{"compound": "PtV2S2Se4", "space_group": "C2/m", "method": "rVV10", "atomic volume [Å³ per atom]": 20.0}
{"compound": "Cu8In2Sb", "space_group": "C2/m, #12", "system": "lattice fixed to that of Ag8In2Sb", "method": "DFT-PBEsol", "avg. NN distance r_NN [Å]": 2.663, "Cu-site bond distance averaged over the first neighbor shell [Å]": 2.864}
{"compound": "Ti2Co3Ga", "space_group": "R-3m", "method": "DFT-HSE06", "calculated energy band gap [eV]": 0.00}
{"compound": "Pb3ZnSe4", "space_group": "R-3m", "method": "PET-OMAD-S (machine-learned potential)", "E_form [eV/atom]": -0.48}
{"compound": "Ta6GeSb", "space_group": "Pm-3, #200", "method": "DFT-r2SCAN", "atomic volume [Å³ per atom]": 17.7}
{"compound": "Cr2FeCo9N3", "space_group": "P-3m1, #164", "method": "DFT-PBEsol", "net magnetization [Bohr magnetons per atom]": 1.35}
{"compound": "CoTeBr", "space_group": "P3m1", "method": "rev-vdW-DF2", "C33 [GPa]": 27.13, "C44 [GPa]": 6.72, "polycrystalline Poisson's ratio ν (Hill average)": 0.289}
{"compound": "Y2NiAl4Ge2", "space_group": "I4/mmm, #139", "system": "(110) biaxial strain, ε = -3.6%", "method": "PET-OMat-S (machine-learned potential)", "atomic volume [Å³ per atom]": 17.6}
{"compound": "SnHg3S4", "space_group": "P-43m, #215", "method": "r2SCAN+SOC", "m_h* (harmonic average over directions) [m_e]": 0.922}
{"compound": "ZrMo3S8", "space_group": "Imm2, #44", "system": "(010) biaxial strain, ε = +1%", "method": "GFN1-xTB (tight binding)", "remark": "doubtful: it relaxed to a cell whose proportions differ from the given one's by over 8%", "calculated energy band gap [eV]": 0.16}
{"compound": "CdSnN2 (cadmium tin nitride)", "space_group": "I-42d, #122", "method": "vdW-DF-C09", "atomic volume [Å³ per atom]": 15.8}
{"compound": "LaRuAl", "space_group": "C2/m", "method": "DFT-PBEsol", "atomic volume [Å³ per atom]": 21.3}
{"compound": "Bi2Sb2Se3Te3", "space_group": "P2/m, #10", "method": "r2SCAN50", "calculated energy band gap [eV]": 1.77}
{"compound": "full-Heusler ZrCo2Ga", "space_group": "Fm-3m, #225", "system": "(001) biaxial strain, ε = -1%", "method": "PBEsol+DMFT", "largest local d moment surviving at long times in the paramagnet [Bohr magnetons]": 0.381, "maximum equal-time d-shell moment [Bohr magnetons]": 1.437, "quasiparticle mass renormalisation": 1.715}
{"compound": "FePd6Co", "space_group": "P4/mmm, #123", "method": "PET-OMat-S (machine-learned potential)", "remark": "without LO-TO splitting", "top zone-centre optical mode [1/cm]": 209}
{"compound": "Ta2TiNb3C6", "space_group": "P3m1, #156", "method": "PET-MAD-S 1.6 (machine-learned potential)", "E_form [eV/atom]": -0.23}
{"compound": "CdSe", "space_group": "P42/mnm", "method": "Stillinger-Weber (force field)", "atomic volume [Å³ per atom]": 30.1, "experiment": "CdSe (P63mc): volume 28.05 Å³/atom (diffraction)"}
{"compound": "Zr2Pt2GaBi", "space_group": "I-42d, #122", "system": "(110) biaxial strain, ε = +1%", "method": "DD-r2SCANH+SOC", "calculated energy band gap [eV]": 1.11}
{"compound": "AuBi2S3F", "space_group": "P21/m, #11", "method": "PET-MAD-S 1.6 (machine-learned potential)", "atomic volume [Å³ per atom]": 22.7}
{"compound": "Mg2C", "space_group": "Fm-3m", "system": "-1% uniaxial strain along [111]", "method": "SCAN+rVV10", "atomic volume [Å³ per atom]": 13.0}
{"compound": "Hf4TiCr", "space_group": "Amm2, #38", "method": "DFT-HSE06", "calculated energy band gap [eV]": 0.00}
{"compound": "Mn2Fe3Ni2", "space_group": "I4mm, #107", "system": "(110) biaxial strain, ε = -1%", "method": "DFT-PBEsol", "remark": "doubtful", "lattice parameter a [Å]": 2.436, "unit-cell parameter c [Å]": 24.36, "density [g cm⁻³]": 9.075, "avg. NN distance r_NN [Å]": 2.409, "shortest Ni nearest-neighbour distance [Å]": 2.433, "longest Ni bond length in the first coordination shell [Å]": 2.483}
{"compound": "Ni3Bi2Te2", "space_group": "C2/m, #12", "method": "PET-OMat-S (machine-learned potential)", "E_form [eV/atom]": -0.13}
{"compound": "Hf3FeRh2", "space_group": "P4/mmm, #123", "method": "MACE-MPA-0 (machine-learned potential)", "E_form [eV/atom]": -0.71}
{"compound": "TiZrO4", "space_group": "C2/m, #12", "system": "[001] axis strained uniaxially by +3%", "method": "HSE06+BSE", "E_b^exc of the direct-exciton ground state [eV]": 0.912, "energy of the lowest optically active exciton [eV]": 4.086, "energy at which optical absorption first reaches 10 per micrometre [eV]": 3.954, "reflectance (589 nm) [%]": 15.04, "refractive index at 589 nm": 2.267, "experiment": "TiZrO4 (Pbcn): refractive index 2.2 (film, at 500 nm)"}
{"compound": "Na2Cu2CrTe4", "space_group": "C2/m, #12", "method": "DFT (LDA)", "average DOS within approximately ±0.2 eV of the Fermi level [states/eV per atom]": 0.325, "degree of spin polarisation around E_F [%]": 15.95, "maximum local spin moment [Bohr magnetons]": 3.282}
{"compound": "Bi2FeScO6", "space_group": "P4/mmm, #123", "method": "DFT-r2SCAN", "remark": "doubtful", "net magnetization [Bohr magnetons per atom]": 0.19}
{"compound": "Cu2CdGeSe4 (copper cadmium germanium selenide)", "space_group": "Aem2, #39", "method": "BEEF-vdW", "remark": "doubtful: it includes the strain energy of another functional's geometry", "E_form [eV/atom]": -0.31}
{"compound": "Bi4SSe3Te2", "space_group": "R3m, #160", "method": "vdW-DF-cx", "electron band mass [m_e]": 0.14}
{"compound": "Rb2TlPO4", "space_group": "Imm2, #44", "method": "G0W0+BSE", "E_b^exc of the direct-exciton ground state [eV]": 1.095, "energy of the lowest optically active exciton [eV]": 4.759, "energy at which optical absorption first reaches 10 per micrometre [eV]": 4.637, "reflectance (589 nm) [%]": 8.813, "refractive index at 589 nm": 1.844}
{"compound": "Ba2GeO4 (barium orthogermanate)", "space_group": "Ama2, #40", "method": "HLE16", "remark": "doubtful", "m_h* (harmonic average over directions) [m_e]": 7.812}
{"compound": "La2PbI2", "space_group": "R-3m, #166", "method": "PET-OMat-S+D3(BJ) (machine-learned potential)", "C44 [GPa]": 10.80, "polycrystalline Poisson's ratio ν (Hill average)": 0.288}